Benchmark for C6H5CuOS (P212121)

Volume: expt.: 10.59 Å³/atom (diffraction) | calculated: r2SCAN+rVV10 10.12 Å³/atom